Calculated properties

Cs2CuAuCl6 (space group I4/mmm); r2SCAN+rVV10; V/N: 27 Å³/atom
Cs3As (tricesium arsenide) (space group Fm-3m, no. 225); DFT-r2SCAN; magnetic moment per atom: 0.0 μB per atom
Cs2Te (dicesium telluride) (space group P4_2/mnm, no. 136); DFT-r2SCAN; V/N: 73 Å³/atom
K2PtCl6-type potassium hexachlorotitanate(IV); DFT-PBE; E_form: -1.8 eV/atom; vs experiment: formation enthalpy = -2.012 eV/atom
GdNi3Sn2 (space group P6/mmm, no. 191); DFT-PBE; mass per unit volume: 8.79 g/cc; energy relative to competing phases: 106 meV/atom; atomization energy per atom: 4.39 eV/atom; N(E_F): 0.79 per eV per atom
CaTiN2 (space group P4/nmm); DFT-HSE06; computed minimum direct band gap: 1.98 eV; mass per unit volume: 3.60 g/cc
CeFe2P2 (space group I4/mmm, no. 139); DFT-PBE; magnetic moment per atom: 0.0 μB per atom
SrTh2O2N2 (space group R-3m, no. 166); r2SCAN+rVV10; magnetic moment per atom: 0.0 μB per atom
CaSnO3 (space group Pnma); DFT-r2SCAN; magnetic moment per atom: 0.0 μB per atom
CdSiAs2 (cadmium silicon diarsenide) (space group Pna2_1, no. 33); DFT-HSE06; computed minimum direct band gap: 1.64 eV; vs experiment: CdSiAs2 (I-42d): band gap = 1.6 eV
LiMn3O4 (space group I-42m, no. 121); r2SCAN+U; magnetic moment per atom: 0.0 μB per atom
BaNi2TeO6 (space group P-31m); r2SCAN+U; maximum on-site magnetic moment: 1.70 Bohr magnetons; μ_0M_s: 0.00 T; FM stabilisation energy against the most favourable competing order: -4 meV per magnetic atom
MnTcO3 (space group R-3, no. 148), element: Tc; PBEsol+U+V; average Hubbard interaction ⟨U⟩ by the linear-response (LR) method: 4.62 eV; average intersite interaction V with the ligands from linear-response theory: 1.03 eV; d-state share of the valence band edge calculated with PBEsol+U+V: 35 %
CsAcO2 (space group R-3m, no. 166); G₀W₀@r2SCAN, before the exciton; computed G0W0 band gap without excitonic effects: 4.40 eV
CsLiHg2S3 (space group R3m, no. 160); DFT-HSE06; computed VBM–CBM gap: 1.4 eV
Lu2NCl3 (space group C2/c); DFT-PBE; V/N: 23 Å³/atom
Au2BiI (space group P3m1, no. 156); DFT-r2SCAN; V/N: 31 Å³/atom
Li4Ni3O3F4 (space group I4/mmm, no. 139); r2SCAN+U; E_form: -2.3 eV/atom
Rb2AgInCl6 double perovskite, gap: HSE06, wavelength: 589, thickness: 500; r2SCAN+rVV10 with independent particles and HSE06's gap, at 589 nm; refractive index at 589 nm (for photon energies below the direct gap): 1.87; birefringence at 589 nm (if below the direct band gap): 0.000
MnNi2Pt (space group P4/mmm, no. 123), transition: Curie; PBE force theorem, mean field; Curie temperature T_C in the mean-field approximation (force theorem): 877 K
Cs2NaRuO4 (space group P-1); DFT-PBE; maximum on-site magnetic moment: 0.44 Bohr magnetons; μ_0M_s: 0.07 T; FM stabilisation energy against the most favourable competing order: 2 meV per magnetic atom
TlCrF4 (space group P4/mbm, no. 127); r2SCAN+U; magnetic moment per atom: 0.0 μB per atom
NiO2 (nickel(IV) oxide) (space group Pnnm, no. 58); DFT-r2SCAN; mass per unit volume: 5.45 g/cc; atomization energy per atom: 4.30 eV/atom
rhombohedral arsenous iodide (space group R-3, no. 148); r2SCAN+D4; static dielectric constant: 10; vs experiment: static permittivity = 5.4 (D0_5, trigonal, at 375 MHz)